Crystal & Symmetry & Case & Method & Remark & Result & experiment \\
\hline
indium antimonide & #225 & lattice parameters set to InAs values & DFT (r2SCAN) & - & mean distance to the nearest neighbour 2.841 Å; mean distance from the Sb site to its 6 nearest neighbours 2.841 Å & - \\
CoFe3B4 & #6 & +1.5% [010] uniaxial strain & RPBE & - & magnetic moment 0.4 μB per atom & - \\
monoclinic ZrO2 & P21/c & - & DFT (PBE) & - & energy relative to the Pca21 structure -25.17 meV/atom & - \\
NbTaTiC3 & #164 & P-3m1 site ordering, fraction of unlike pairs = 33% & DFT (PBE) & - & formation energy -0.8 eV per atom & - \\
Ti2SnBa3O9 & #38 & - & MACE-MPA-0+D3(BJ) (machine-learned potential) & - & shear modulus (Hill average) 80.22 GPa; Young's modulus (Hill average) 197.2 GPa; Poisson's ratio (Hill average) 0.229; longitudinal speed of sound in a polycrystal 6.021 km/s; transverse speed of sound in a polycrystal 3.570 km/s; elastic Debye temperature 493.7 K & - \\
ordered Hg0.125Zn0.875Te & #6 & +3% (010) biaxial strain & PBE0@PBE & - & theoretical band gap 1.9 eV & - \\
VAlSe4 & #82 & - & PET-OMAD-S+D3(BJ) (machine-learned potential) & - & volume 23 Å³ per atom & - \\
PbSrO2 & #123 & - & MACE-MPA-0 (machine-learned potential) & - & shear modulus (Hill average) 40.13 GPa; Young's modulus (Hill average) 104.0 GPa; elastic constant C11 137.9 GPa; elastic constant C12 55.37 GPa; elastic constant C13 53.65 GPa; elastic constant C33 162.1 GPa & - \\
WNbGe2Si2 & #8 & +2% (001) biaxial strain & DFT (PBEsol) & - & density of states within about 0.2 eV of the Fermi level 0.269 states/eV per atom; energy relative to the unstrained cell 13.26 meV/atom; mean in-plane stress, positive in tension 7.276 GPa & - \\
Ti12In2TlSn & P-6m2 & +1.5% uniaxial strain along [0001] & DFT (PBE) & - & density of states within about 0.4 eV of the Fermi level 1.195 states/eV per atom & - \\
Cu3Mn & #65 & - & DFT (PBEsol) & not the ground state & lattice constant a 5.165 Å; lattice constant b 7.152 Å; lattice constant c 2.585 Å; density 8.542 g/cm³; mean distance to the nearest neighbour 2.556 Å; shortest distance from Cu to its first shell of neighbours 2.556 Å & - \\
GaAl3B2N6 & P3m1 & - & PET-MAD-S 1.6 (machine-learned potential) & - & volume 9 Å³ per atom & - \\
ordered NbS0.25Se1.75 & #156 & - & PBE+D3(BJ) & - & volume 21 Å³ per atom & - \\
ordered AlP0.5As0.5 & #156 & - & DFT-LDA & doubtful & electron effective mass 0.31 electron masses & - \\
bismuth & #225 & - & PET-OMat-S (machine-learned potential) & - & volume 31 Å³ per atom & Bi (R-3m): volume 35.38 Å³/atom (diffraction) \\
Zn3SeTe2 & #21 & - & DFT (r2SCAN) & - & formation energy -0.5 eV per atom & - \\